Calculated properties

Ag2HgSnTe4 in P-42m
functional: DFT-PBEsol
energy of formation: -0.1 eV per atom

Rb3BaIn2Hf2SbO12 in P3m1
functional: DFT-PBEsol
energy of formation: -2.3 eV per atom

Cu₆PdO₈ in Immm
functional: DFT (r2SCAN)
energy of formation: -0.7 eV per atom

NiB₃₂As₃₂ in P4̄3m
functional: DFT (r2SCAN)
energy of formation: -0.1 eV per atom

Sc₆MoO₁₂ in R3̄
functional: DFT (r2SCAN)
energy of formation: -3.5 eV per atom

magnesium dimolybdate in P2₁/c
functional: hybrid DFT (HSE06)
energy of formation: -2.2 eV per atom

needle-like strontium hafnium selenide in Pnma
functional: r²SCAN+rVV10
energy of formation: -1.9 eV per atom

RbZr₄O₂N₃ in R3m
functional: DFT (r2SCAN)
energy of formation: -2.2 eV per atom

CsKWS4 in Pnma
functional: HSE06+D3
energy of formation: -1.1 eV per atom

mercury selenide in Pmma
functional: r²SCAN+rVV10
energy of formation: -0.1 eV per atom
measured: HgSe (α, F-43m): formation enthalpy = -57.011 kJ/mol, or -0.29544 eV/atom (298 K)

Mn₅Ga in Cmmm
functional: DFT (r2SCAN)
energy of formation: -0.1 eV per atom

Ti₂O₂(SO₄)(OH)₂·2H₂O in C2/c
functional: DFT (r2SCAN)
energy of formation: -1.8 eV per atom

trirutile zinc antimonate
functional: DFT (r2SCAN)
energy of formation: -1.6 eV per atom

strontium sulfate in Ia3̄d
functional: DFT-PBEsol
energy of formation: -2.2 eV per atom
measured: SrSO4 (Pnma): formation enthalpy = -2.5101 eV/atom (298 K)

La₇Ni₈ScO₁₆(O₂)₈ in P1
functional: r²SCAN+U
energy of formation: -1.9 eV per atom

Sc₂TaAgC₂ in P6₃/mmc
functional: DFT (r2SCAN)
energy of formation: -0.6 eV per atom

HfTiSi₃Se in Cmcm
functional: DFT (r2SCAN)
energy of formation: -0.8 eV per atom

Pt₂Ga₃ in P3̄m1, NM calculation
functional: DFT (r2SCAN)
energy of formation: -0.6 eV per atom

DyPt₃Si₂ in C2/m
functional: DFT (r2SCAN)
energy of formation: -1.1 eV per atom

Zr14N15 in P-3m1
functional: DFT (r2SCAN)
energy of formation: -1.9 eV per atom

LaAl3C3 in P63mc
functional: DFT (r2SCAN)
energy of formation: -0.3 eV per atom

WMo₂S₁₄ in C2
functional: HSE06+D3
energy of formation: -0.5 eV per atom

FrMgSb in P6₃/mmc
functional: DFT (r2SCAN)
energy of formation: -0.6 eV per atom

β-PbO in Pbcm
functional: DFT (r2SCAN)
energy of formation: -1.2 eV per atom
measured: formation enthalpy = -217 kJ/mol (β, orthorhombic)

gadolinium orthoferrite perovskite
functional: DFT (r2SCAN)
energy of formation: -2.8 eV per atom
measured: formation enthalpy = -1370 kJ/mol (compiled experimental thermochemistry)

SnSi₂₀As₂₄ in C2/m
functional: r²SCAN+rVV10
energy of formation: -0.1 eV per atom

NiAs-type MgO in P63/mmc
functional: r²SCAN+U
energy of formation: -2.9 eV per atom
measured: MgO (periclase, Fm-3m): formation enthalpy = -601.2 kJ/mol (298 K)

Ba₂Ru₃Ga₈ in C2/m
functional: SCAN
energy of formation: -0.5 eV per atom

beta-GaSe in P63/mmc
functional: vdW-DF-cx
energy of formation: -0.5 eV per atom
measured: GaSe (phase not stated): formation enthalpy = -35 kcal/mol, or -0.759 eV/atom (298 K, combustion calorimetry)

Li₂BeSiSe₄ in Pc
functional: DFT (r2SCAN)
energy of formation: -1.0 eV per atom

La₂Si in P6̄2m
functional: DFT (r2SCAN)
energy of formation: -0.6 eV per atom

Cd₃ZnO₄ in Pmn2₁
functional: hybrid DFT (HSE06)
energy of formation: -1.1 eV per atom